DFT results

Formula; Space group; System; Method; Remark; Result; experiment
ordered Ga0.5Al0.5Sb; Pm; neutral V_Ga (site 2 of 3), 24-atom supercell, referenced to the pure elements; DFT (LDA); doubtful; defect formation energy 2.2 eV; -
LuY2Ni3Sb3; P3m1; -; PET-OMat-S+D3(BJ) (machine-learned potential); without LO-TO splitting; ω_max(Γ) 223 cm⁻¹; -
wurtzite cadmium selenide(10-10) slab; P63mc; film 3.7 angstroms in thickness; DFT-PBEsol; -; EA 3.9 eV; CdSe (hexagonal, P63mc): electron affinity 4.95 eV
Al3PAs2(11-20) slab; P3m1; film 4.0 angstroms in thickness; DFT-PBE; -; EA 3.7 eV; -
ScAlN2; P3m1; (11-20) surface, 10.0 Å film; DFT (LDA); -; calculated band-gap energy 2.2 eV; -
thortveitite (scandium disilicate); C2/m; (110)-oriented surface, film 15.4 angstroms in thickness; DFT (LDA); doubtful: it includes the strain energy of another functional's geometry; surface energy γ 1.2 J m-2; -
Ba2ScGaO4F2; I4/mmm; -; r2SCAN+rVV10; -; elastic Debye temperature θ_D 507.1 K; -
BaCaZr2O6; I-42m; -; rSCAN; doubtful: it includes the strain energy of another functional's geometry; formation energy referenced to the I4/mcm phases of BaZrO3 and CaZrO3 14.95 meV atom⁻¹; -
La; -; (0001) film, about 9 Å thick; DFT (LDA); -; work function 3.4 eV; -
L12 MnPt3; Pm-3m; -; r2SCAN+rVV10; doubtful: it includes the strain energy of another functional's geometry; formation energy -0.5 eV/atom; -
CsCl-type LiAg; Pm-3m; (110) surface, 11.2 Å film; DFT-PBE; -; surface energy γ 0.6 J m-2; -
ordered Ge1.5Si1.5N4; Pm; neutral V_Ge (site 3 of 3), 28 atoms per supercell; DFT-PBE; -; "net spin magnetic moment per cell 4 Bohr magnetons; maximum atom-resolved spin moment 0.685 Bohr magnetons"; -
Ca2NH; P-3m1; (10-10) surface, 9.0 Å film; HSE06@PBE; -; EA 1.1 eV; -
anatase iridium oxide(001) slab; I41/amd; film 4.8 angstroms in thickness; DFT-PBEsol; -; "nearest-neighbor distance averaged over all atoms 1.958 angstrom; slab thickness between the outermost nuclei 2.884 angstrom; shortest nearest-neighbor distance 1.954 angstrom"; -
SbAs3N4; -; 2D form; DFT-PBE; doubtful; ionization potential 4.8 eV; -
Sc3B5As8; Pm; -; PET-OMat-S (machine-learned potential); -; formation energy -0.2 eV/atom; -
ordered Cd0.25Zn0.75O; Pm; -; MACE-MPA-0 (machine-learned potential); -; formation energy -1.4 eV/atom; -
HfGeO4 (hafnium germanate); I41/a; (001)-oriented surface, film 7.8 angstroms in thickness; MACE-MPA-0 (machine-learned potential); -; surface energy γ 0.9 J m-2; -
In2GaSeS3; P3m1; -; DFT (LDA); -; mean density of states in a window of roughly ±0.2 eV centred on E_F 0.420 states/eV per atom; -
MgNb2O6; P-421m; (100) surface, 7.1 Å film; DFT-PBE; -; surface energy γ 0.8 J m-2; -
ordered CoGe0.125Si0.875; R3; Ru_Co (site 3 of 4), dopant: Ru, 12.5%; DFT-PBEsol; doubtful: the moment doesn't fit the electron count, so bands are partly filled on this k-mesh; "net spin magnetic moment per cell 0.697 Bohr magnetons; maximum atom-resolved spin moment 0.154 Bohr magnetons"; -
SnGe5N8; Pm; -; PET-OMAD-S (machine-learned potential); -; formation energy -0.1 eV/atom; -
WHfS2Te2; P-6m2; As_Te, 1 out of 8; PBE+D3(BJ); -; "cell parameter a 3.489 angstrom; unit cell dimension c 12.62 angstrom; mean distance between the dopant and its 3 nearest neighbours 2.536 angstrom; relative variation of the volume per atom -1.672 %"; -
SnCd2F6(100) slab; I4/mmm; film 4.0 angstroms in thickness; HSE06@PBE; -; ionization potential 6.9 eV; -
ordered Sb2Se0.5Te2.5; C2/m; 2D form, number of layers: 1; HSE06@PBE; -; calculated band-gap energy 0.9 eV; -
Sc2O3 (scandium oxide); R-3c; (10-11)-oriented surface, film 4.4 angstroms in thickness; WC; -; calculated band-gap energy 3.0 eV; bulk Sc2O3 (Ia-3): optical gap 5.65 eV (polycrystal, Tauc analysis of the UV absorption edge)
Na3Li3Bi2; P-6m2; -; MACE-MPA-0 (machine-learned potential); -; compression modulus 22 GPa; -
Zr3Ti4N7; C2/m; neutral Zr_Ti (site 1 of 2), 42-atom supercell, referenced to the pure elements; SevenNet-0 (machine-learned potential); -; defect formation energy 0.2 eV; -
ordered Si0.5Ge0.5O2(100) slab; Cmmm; film 9.2 angstroms in thickness; PBE0@PBE; -; EA 4.8 eV; -
Na3OCl; Pm-3m; neutral V_O, 35 atoms per supercell; HSE06@PBE; -; calculated electronic gap between occupied and empty levels 1.796 eV; -
In3Al2P2As3; Cm; S_As (next to 3 Al and 1 In), dopant: S, 16.7%; DFT-r2SCAN; -; "cell parameter a 13.85 angstrom; lattice constant b 4.121 angstrom; unit cell dimension c 10.04 angstrom; mean distance between the dopant and its 4 nearest neighbours 2.534 angstrom; relative variation of the volume per atom -0.016 %"; -
wurtzite aluminum antimonide(11-20) slab; P63mc; film 8.8 angstroms in thickness; DFT-PBE; -; "nearest-neighbor distance averaged over all atoms 2.669 angstrom; slab thickness between the outermost nuclei 7.093 angstrom; shortest nearest-neighbor distance 2.649 angstrom"; -